Q: What does GGA-PBE give for Pt$_{2}$PdTiSi$_{4}$ (space group Pm, #6)?
A: The volume is 15.4 Å³/atom.

Q: What does DFT-LDA give for CuGaCr$_{2}$Se$_{6}$ (space group R3, #146)?
A: The density of states within about 0.2 eV of the Fermi level is 0.354 states/eV per atom, the spin polarisation near the Fermi level is 48.21 % and the largest spin moment on one atom is 2.301 μB.

Q: What does DFT-LDA give for CrTiCN (space group Cm) (-1.5% biaxial strain in the (001) plane)?
A: The density of states within about 0.4 eV of the Fermi level is 0.553 states/eV per atom and the largest spin moment on one atom is 1.109 μB.

Task: estimate the GGA-PBE result for IrNi$_{3}$Si$_{4}$ (space group Pm, #6).
Answer: formation energy -0.55 eV/atom

Task: estimate the GGA-PBEsol result for Bi$_{2}$O$_{2}$Se (space group I4/mmm, #139) (-1.5% uniaxial strain along [001]).
Answer: lowest optical phonon at the zone centre (negative if imaginary) 58.34 cm⁻¹

Q: What does GGA-PBE give for TiSi (space group Cmmm, #65) (-3.6% uniaxial strain along [001])?
A: The volume is 14.6 Å³/atom.

Task: estimate the RPBE result for NiAgCu (space group P3m1).
Answer: net magnetic moment 0.07 μB/atom

Task: estimate the r2SCAN+SOC result for TaNb$_{2}$VC$_{3}$ (space group R3m, #160).
Answer: density of states within about 0.2 eV of the Fermi level 0.434 states/eV per atom

Q: What does GGA-PBE give for Si2GeN4 (space group P21/m)?
A: The hole mass (harmonic mean over directions) is 1.089 m_e.

Q: What does GGA-PBE give for HfZrGe$_{2}$O$_{8}$ (space group Pm, #6)?
A: The formation energy is -2.47 eV/atom.

Task: estimate the GGA-PBE result for CoPtAl$_{2}$ (space group Fm$\bar{3}$m, #225).
Answer: bulk modulus 175 GPa

Task: estimate the PET-OMat-S (machine-learned potential) result for TaW$_{2}$Ge$_{3}$Si$_{3}$ (space group I4mm, #107).
Answer: elastic constant C44 146.9 GPa, Poisson's ratio (Hill average) 0.199, longitudinal speed of sound in a polycrystal 5.833 km/s, transverse speed of sound in a polycrystal 3.577 km/s and elastic Debye temperature 478.2 K

Q: What does EAM (force field) give for hcp Ag (space group P63/mmc)?
A: The shear modulus (Hill average) is 36.13 GPa, the Young's modulus (Hill average) is 97.08 GPa, the energy relative to the fcc structure is 0.33 meV/atom, the Poisson's ratio (Hill average) is 0.343, the longitudinal speed of sound in a polycrystal is 3.803 km/s and the transverse speed of sound in a polycrystal is 1.857 km/s.
Measurements on Ag (Fm-3m) find a shear modulus of 30.3 GPa (293 K, isotropic aggregate), a Young's modulus of 80 GPa (bulk), a longitudinal speed of sound of 3.65 km/s (polycrystal, 295 K) and a transverse speed of sound of 1.61 km/s (isotropic). Measurements on Ag (fcc, Fm-3m) find a Poisson's ratio of 0.37.

Task: estimate the HSE06@PBE result for YGaO$_{3}$ (space group C2/m, #12).
Answer: calculated band gap 5.06 eV

Task: estimate the PBE+D3(BJ) result for BiSbSeTe$_{2}$ (space group C2/m, #12) (+3% biaxial strain in the (100) plane).
Answer: lattice constant a 19.13 Å, lattice constant b 4.369 Å, lattice constant c 7.576 Å, density 7.036 g/cm³, mean distance to the nearest neighbour 3.009 Å and shortest distance from Te to its first shell of neighbours 2.980 Å

Q: What does GGA-PBEsol give for In$_{2}$SbAs (space group P$\bar{4}$m2, #115) (at 4 GPa)?
A: The volume is 29.1 Å³/atom.

Q: What does GGA-PBEsol give for Fe$_{2}$GeSi (space group P$\bar{6}$m2, #187)?
A: The lattice constant a is 4.868 Å, the lattice constant c is 7.674 Å, the density is 6.718 g/cm³ and the mean distance to the nearest neighbour is 2.374 Å.

Task: estimate the PW91 result for TiO$_{2}$ (space group P3$_{2}$21, #154) (+1.6% biaxial strain in the (0001) plane, other dimensions held).
Answer: lowest optical phonon at the zone centre (negative if imaginary) -34.31 cm⁻¹

Task: estimate the GGA-PBE result for elpasolite Cs$_{2}$NaLaCl$_{6}$ (space group Fm$\bar{3}$m, #225) (remark: doubtful).
Answer: hole mass (harmonic mean over directions) 2.287 m_e

Task: estimate the DFT-LDA result for CuScSbCl (space group R3m, #160).
Answer: mean Fermi velocity 4.760 10⁵ m/s

Task: estimate the GGA-PBE result for ReFePt2 (space group Pmmm) (remark: not the ground state).
Answer: density 18.13 g/cm³, mean distance to the nearest neighbour 2.686 Å, lattice constant a 2.727 Å, lattice constant b 3.952 Å, lattice constant c 5.375 Å and mean distance from the Re site to its 12 nearest neighbours 2.736 Å

Task: estimate the DFT-LDA result for W$_{2}$V$_{2}$S$_{7}$Te (space group P3m1, #156).
Answer: density of states within about 0.4 eV of the Fermi level 0.459 states/eV per atom, spin polarisation near the Fermi level -8.75 % and largest spin moment on one atom 0.438 μB

Q: What does PBE+D3(BJ) give for Li$_{2}$MgSb (space group P4/mmm, #123)?
A: The lowest optical phonon at the zone centre (negative if imaginary) is 140.6 cm⁻¹.

Q: What does DFT-LDA give for PdFe (space group R-3m)?
A: The density of states within about 0.2 eV of the Fermi level is 0.807 states/eV per atom, the mean Fermi velocity is 4.082 10⁵ m/s, the spin polarisation near the Fermi level is -65.41 % and the largest spin moment on one atom is 2.837 μB.
Experimentally, PdFe (P4/mmm) has an ordered moment of 2.9 μB (for Fe, neutron diffraction).